DFT results

| formula | space group | experiment | theory | result |
|---|---|---|---|---|
| Bi1 K2 Mg2 Sb1 | P4/nmm | - | rev-vdW-DF2 | calculated density 3.91 g cm⁻³; E_hull (compound itself excluded from the hull) 1 meV per atom |
| Ga1 H2 Rb1 | Pnma | volume = 19.94 Å³/atom (298 K, diffraction) | r2SCAN meta-GGA | cell volume per atom 20.0 Å³/atom |